triclinic MoO10Si2W (P-1, #2) was studied in HSE, where its cell volume per atom equals 13 Å^3/atom.
Within SevenNet-0 (machine-learned potential), orthorhombic NbW3 intermetallic (Immm, #71) (P = 8 GPa) is found to have a cell volume per atom of 16 Å^3/atom.
orthorhombic KNbO3 (ε_biax = -0.8% in the (010) plane) was studied in GGA-PBEsol, where its cell volume per atom equals 13 Å^3/atom. As measured, unstrained KNbO3 (Amm2) has a volume of 12.94 Å³/atom (diffraction).
Within GGA-PBEsol, tetragonal AsCuO4 (I-4, #82) is found to have a cell volume per atom of 13 Å^3/atom.
monoclinic Br3FHRb5 (Cm, #8) was studied in GGA-PBEsol, where its cell volume per atom equals 34 Å^3/atom.
rhombohedral Hg7S3SeTe3 (R3m, #160) was studied in HSE, where its cell volume per atom equals 30 Å^3/atom.
Within r²SCAN, orthorhombic magnesium tin oxide Mg2SnO4 (Cmc2_1, #36) (P = 5 GPa) is found to have a cell volume per atom of 10 Å^3/atom.
tetragonal tin silver antimonide SnAgSb (P4/nmm, #129) was studied in PET-OMat-S (machine-learned potential), where its cell volume per atom equals 26 Å^3/atom.